First-principles data

When Y2C in R-3m (-2% biaxial strain in the (0001) plane) is calculated with PBE, the calculated band gap is 0.00 eV. In experiments on unstrained Y2C (R-3m), the band gap is 0 eV (metallic, no gap).
When BeZnS2 in P3m1 (-1.5% isotropic strain within the (0001) plane) is calculated with PBE, the energy relative to the unstrained cell is 4.592 meV/atom and the mean in-plane stress, positive in tension is -2.645 GPa.
When NiSi2 in Fm-3m (ε_[001] = -2.25%, uniaxial) is calculated with PET-OMat-S (machine-learned potential), the volume is 13.3 Å³ per atom. In the lab, unstrained NiSi2 (Fm-3m) shows a volume of 13.17 Å³/atom (diffraction).
When rock-salt SrTe in Fm-3m (+2.4% biaxial strain in the (110) plane, other dimensions held) is calculated with LDA (remark: doubtful), the electron effective mass is 0.30 electron masses.
When Ca3PCl3 in Pm-3m is calculated with SCAN, the calculated smallest direct gap is 2.178 eV.
We ran PBE on zinc blende ZnO (ε_[110] = +1.2%, uniaxial) and found that its volume is 12.4 Å³ per atom. In experiments on unstrained ZnO (P63mc), the volume is 11.80 Å³/atom (diffraction).
When rutile SnO2 in P42/mnm (-0.5% uniaxial strain along [001]) is calculated with PBEsol, the mean transverse strain is 0.183 %.
We ran PBEsol on In2AlP2Sb in P3m1 and found that its volume is 26.4 Å³ per atom.
We ran HSE03 on antifluorite Rb2S in Fm-3m (under 6 GPa pressure) and found that its calculated band gap is 3.31 eV.
We ran PBE+D3(BJ) on blue gold (AuIn2) (+1.6% isotropic strain within the (001) plane) and found that its calculated band gap is 0.00 eV. As measured, unstrained AuIn2 (Fm-3m) has a band gap of 0 eV (a metal, no gap).
When HfZr3N4 in I4/mmm is calculated with MACE-MPA-0 (machine-learned potential), the lowest optical phonon at the zone centre (negative if imaginary) is 111.3 cm⁻¹.
When ZrVSi2 in P4/mmm is calculated with PBEsol, the volume is 16.7 Å³ per atom.
We ran PBEsol on L12 MgAg3 (-2.4% isotropic strain within the (001) plane) (remark: doubtful: the k-mesh, or the interpolation on it, may be too coarse) and found that its resistivity from phonons at 300 K (in the basal plane) is 3.084 μΩ cm, its resistivity from phonons at 300 K (along c) is 2.857 μΩ cm, its electron-phonon coupling constant λ is 0.183 and its electrons' mean free path at 300 K is 29.08 nm.
We ran PBEsol on K2PtBr4 in P4/mmm (-1% isotropic strain within the (001) plane) and found that its lowest optical phonon at the zone centre (negative if imaginary) is 49.13 cm⁻¹.
When Ta3Ru2Ti in P4/mmm is calculated with LDA, the calculated band gap is 0.00 eV.
We ran PET-OMAD-S (machine-learned potential) on LaOs2Si2 in I4/mmm and found that its elastic constant C44 is 85.37 GPa, its Poisson's ratio (Hill average) is 0.266, its longitudinal speed of sound in a polycrystal is 4.696 km/s, its transverse speed of sound in a polycrystal is 2.652 km/s and its elastic Debye temperature is 337.8 K.
When hcp Cd is calculated with r2SCAN, the phonon-limited resistivity at 300 K is 10.4 μΩ cm. In experiments on it, the resistivity is 6.83 μΩ cm (273 K).
We ran PET-OMAD-S (machine-learned potential) on Mg2TiSiO6 in R3 and found that its transverse speed of sound in a polycrystal is 5.045 km/s and its elastic Debye temperature is 789.6 K.
We ran PBEsol on Mg3ZnSe4 in Cm and found that its hole mass (harmonic mean over directions) is 0.434 m_e, its shear modulus (Hill average) is 16.60 GPa, its Young's modulus (Hill average) is 44.96 GPa, its highest zone-centre vibration of the computed cell is 318.2 cm⁻¹, its energy of mixing from ZnSe and MgSe in the P63mc structure is 12.78 meV/atom and its Poisson's ratio (Hill average) is 0.354.
We ran rVV10 on cristobalite-type BPO4 (under 4 GPa pressure) and found that its volume is 10.0 Å³ per atom. Experimentally, BPO4 (I-4) at ambient pressure has a volume of 10.38 Å³/atom (diffraction).
We ran PBEsol on rock-salt ZrC in Fm-3m (+2.25% biaxial strain in the (001) plane, other dimensions held) and found that its phonon-limited resistivity at 300 K is 20.2 μΩ cm. In experiments on unstrained ZrC (Fm-3m), the resistivity is 68 μΩ cm.
We ran PET-OMAD-S (machine-learned potential) on rock salt AgBr in Fm-3m and found that its Poisson's ratio (Hill average) is 0.413, its longitudinal speed of sound in a polycrystal is 3.044 km/s, its transverse speed of sound in a polycrystal is 1.172 km/s and its elastic Debye temperature is 139.4 K. When AgBr (Fm-3m) is measured, the Poisson's ratio is 0.401 (treated as isotropic solid), the longitudinal speed of sound is 2.9 km/s and the Debye temperature is 144 K (298 K, calorimetric, room temperature fit).
We ran PBEsol on CaC2-type SrC2 and found that its hole mass (harmonic mean over directions) is 2.666 m_e, its elastic constant C11 is 89.39 GPa, its elastic constant C12 is 32.32 GPa, its elastic constant C13 is 15.06 GPa and its elastic constant C33 is 193.9 GPa.
We ran LDA on ZrF2 in I4/mmm and found that its density of states within about 0.2 eV of the Fermi level is 0.586 states/eV per atom, its mean Fermi velocity is 2.972 10⁵ m/s, its Drude plasma energy (mean over directions) is 3.754 eV, its Drude plasma energy (in the basal plane) is 2.607 eV, its Drude plasma energy (along c) is 5.355 eV and its resistivity times mean free path, ρλ (mean over directions) is 11.76 10⁻¹⁶ Ω m².
When delafossite AgInO2 in R-3m (-0.5% biaxial strain in the (0001) plane) is calculated with PBEsol, the volume is 14.5 Å³ per atom. In experiments on unstrained AgInO2 (R-3m), the volume is 14.63 Å³/atom (diffraction).
We ran GLLB-SC on zinc-blende LiI in F-43m and found that its calculated smallest direct gap is 7.425 eV. When LiI (Fm-3m) is measured, the band gap is 5.9 eV.
When B2 AlNi in Pm-3m is calculated with PBEsol, the calculated band gap is 0.00 eV. Experimentally, it has a band gap of 0 eV (CsCl structure, metallic, no gap).
When sphalerite-type CdTe is calculated with Stillinger-Weber (force field), the volume is 34.0 Å³ per atom. In experiments on it, the volume is 34.01 Å³/atom (diffraction).
When CuIr3 in Pm-3m is calculated with PET-MAD-S 1.6 (machine-learned potential), the bulk modulus is 266 GPa.
When InGaSbP3 in P3m1 (in the InGaAlP3 lattice) is calculated with r2SCAN, the mean distance to the nearest neighbour is 2.379 Å and the mean distance from the Sb site to its 4 nearest neighbours is 2.557 Å.
We ran PET-OMat-S (machine-learned potential) on Al3PSb2 in I-4m2 and found that its volume is 26.8 Å³ per atom.
We ran PBEsol on SnSi5 in I-4m2 (-1.5% isotropic strain within the (001) plane) and found that its volume is 21.8 Å³ per atom.